Computed values

| compound | symmetry | system | method | remark | result | measured |
|---|---|---|---|---|---|---|
| TiGe | F-43m | - | GGA-PBE | - | volume 25 A^3/atom | - |
| BaMnWSnO6 | F-43m | - | GGA-PBE | - | total magnetic moment per atom 0.5 μ_B/atom | - |
| AgCu2Al3 | P4/mmm | - | GGA-PBEsol | - | volume 14 A^3/atom | - |
| PbSnO2S | P4/mmm | at 3 GPa | PET-OMAD-S (machine-learned potential) | - | volume 16 A^3/atom | - |
| Co2AlNi | Pmmm | - | GGA-PBE | - | volume 11 A^3/atom | - |
| Na2Te (sodium telluride) | Fm-3m | - | PBE+D3(BJ) | - | volume 31 A^3/atom | volume 32.42 Å³/atom (diffraction) |
| NbWTa2S3Te3Se2 | P3m1 | -2% biaxial strain in the (0001) plane | r²SCAN | doubtful: it includes the strain energy of another functional's geometry | E(ε) − E(0) 4.810 meV/atom | - |
| TiSiGe | F222 | - | MS2 | - | average DOS within approximately ±0.2 eV of the Fermi level 0.352 states/eV per atom | - |
| ordered CdAl1.5In0.5Se4 | C2 | - | GGA-PBEsol | - | formation energy -0.7 eV atom⁻¹ | - |
| Sr2TiSnO6 | Fm-3m | -2% biaxial strain in the (001) plane | GGA-PBEsol | - | conduction-band effective mass 2.24 m_0 | - |
| Cs2PdI2F4 | C2/m | -0.5% uniaxial strain along [010] | GGA-PBEsol | doubtful | conduction-band effective mass 0.20 m_0 | - |
| OsIrSe4 | P2/m | at 1 GPa | rVV10 | - | longest Os bond length in the first coordination shell 2.535 Å; volumetric strain -1.710 % | - |
| ordered Ga0.5Al0.5N | P3m1 | - | LDA | - | volume 11 A^3/atom | - |
| GeSc2Se2Te2 | Imm2 | - | PBEsol0 | doubtful: the step to a band edge, which was taken from another method's bands, may not hold here | calculated smallest valence-to-conduction band gap at the same k-point 1.680 eV | - |
| ordered Mg0.75Zn0.25O | R-3m | - | SevenNet-l3i5 (machine-learned potential) | - | C44 68.18 GPa; ν_VRH 0.266; longitudinal sound velocity vl (polycrystalline) 7.718 km/s; vt (polycrystal) 4.360 km/s; θD from the mean sound velocity 675.2 K | - |
| AgCuCl2 | R3m | - | GGA-PBEsol | without LO-TO splitting | ω_max(Γ) 263 1/cm | - |
| fcc La | Fm-3m | - | revTPSS | - | volume 35 A^3/atom | volume 37.30 Å³/atom (diffraction) |
| AlPSe4 | I222 | - | PBE+D3(BJ) | - | hole eff. mass (directional harmonic avg.) 1.161 m_0 | - |
| SnS2 (tin disulfide) | - | 2D sheet, +2% uniaxial strain along a shortest lattice vector | GGA-PBE | - | E(ε) − E(0) 3.047 meV/atom; uniaxial stress (tension positive) 1.199 N/m | - |
| cubic rhenium trioxide | Pm-3m | +0.5% biaxial strain in the (110) plane | GGA-PBEsol | - | calculated density 7.230 g cm⁻³; average nearest-neighbor distance 1.887 Å; shortest O–neighbor distance in the first coordination shell 1.885 Å; longest O bond length in the first coordination shell 1.893 Å; perpendicular strain ε⊥ along the (110) normal -0.409 % | unstrained ReO3 (D0_9, Pm-3m): density 7.38 g/cm³ |
| CuZnS2 | Pmc21 | - | PET-OMAD-S (machine-learned potential) | - | bulk elastic modulus 81 GPa | - |
| 2H-tungsten ditelluride | P63/mmc | - | rev-vdW-DF2 | - | bulk elastic modulus 40 GPa | - |
| Ru2Ge3 | P-4c2 | +1.5% biaxial strain in the (001) plane | LDA | - | volume 15 A^3/atom | unstrained Ru2Ge3 (P-4c2): volume 14.76 Å³/atom (diffraction) |
| PbGe4Se2Te3 | I4mm | - | LDA | - | volume 26 A^3/atom | - |
| WRh3 | P63/mmc | +2% biaxial strain in the (0001) plane | GGA-PBEsol | - | average DOS within approximately ±0.2 eV of the Fermi level 0.743 states/eV per atom | - |
| tetragonal barium titanate | - | +1% uniaxial strain along [001] | GW (G₀W₀@LDA) | - | calculated band gap Eg 3.4 eV | unstrained BaTiO3 (tetragonal, P4mm): band gap 3.3 eV |
| SbVC2 | - | 2D sheet | HSEsol | - | calculated smallest valence-to-conduction band gap at the same k-point 1.978 eV | - |
| InGaSb2 | C222 | - | PET-OMat-S (machine-learned potential) | - | formation energy 0.0 eV atom⁻¹ | - |
| ordered Ge0.2Si0.8C | Imm2 | - | PET-MAD-S 1.6 (machine-learned potential) | - | bulk elastic modulus 201 GPa | - |
| LiCaMg2 | P4/mmm | +2.4% biaxial strain in the (001) plane | MACE-MPA-0 (machine-learned potential) | - | volume 26 A^3/atom | - |
| ordered Hf0.25Zr0.75O2 | Pmm2 | - | GGA-PBE | - | formation energy -3.4 eV atom⁻¹ | - |
| GeC (germanium carbide) | P3m1 | -3% biaxial strain in the (0001) plane | LDA | - | conduction-band effective mass 0.66 m_0 | - |